Computed values

hexagonal KZnAs (P6_3/mmc), +1.5% uniaxial strain along [0001]; PW91; computed lowest direct band-gap energy E_dir 0.383 eV
rocksalt LiF, +1% uniaxial strain along [001]; PBE; computed lowest direct band-gap energy E_dir 8.630 eV; vs lab value: unstrained LiF (Fm-3m): band gap 13.7 eV (single crystal, optical absorption)
MgO (Fm-3m), at 12 GPa; GW (G₀W₀@PBE); computed lowest direct band-gap energy E_dir 8.046 eV; vs lab value: MgO (rock-salt, Fm-3m) at ambient pressure: band gap 7.8 eV (approximate)
KLaS2 (R-3m), at 3 GPa; PBEsol; computed lowest direct band-gap energy E_dir 2.609 eV
sphalerite (ZnS), -1% uniaxial strain along [110]; PBEsol; computed lowest direct band-gap energy E_dir 2.064 eV; vs lab value: unstrained ZnS (sphalerite, F-43m): band gap 3.6 eV
NbFeSb (F-43m), at 12 GPa; GW (G₀W₀@PBE); computed lowest direct band-gap energy E_dir 1.005 eV
half-Heusler HfPtGe (F-43m), +2.4% uniaxial strain along [001]; HSE06@PBE; computed lowest direct band-gap energy E_dir 1.810 eV
zincblende BeS (F-43m), at 3 GPa; GW (G₀W₀@PBE); computed lowest direct band-gap energy E_dir 7.272 eV
wurtzite GeC; HSE06; computed lowest direct band-gap energy E_dir 3.961 eV
trigonal CdAs2O6 (P-31m), +2.25% uniaxial strain along [0001], other dimensions held; HSE06@PBE; computed lowest direct band-gap energy E_dir 4.173 eV
trigonal Ga2AlN3 (P3m1), -1% biaxial strain in the (0001) plane; PBEsol; computed lowest direct band-gap energy E_dir 2.361 eV; vs lab value: Ga2AlN3 (alloy, P63mc): band gap 4.09 eV (film, photoluminescence peak)
wurtzite ZnO, at 2 GPa; HSE06@PBE; computed lowest direct band-gap energy E_dir 2.613 eV; vs lab value: ZnO (wurtzite, P63mc) at ambient pressure: band gap 3.35 eV (300 K, direct)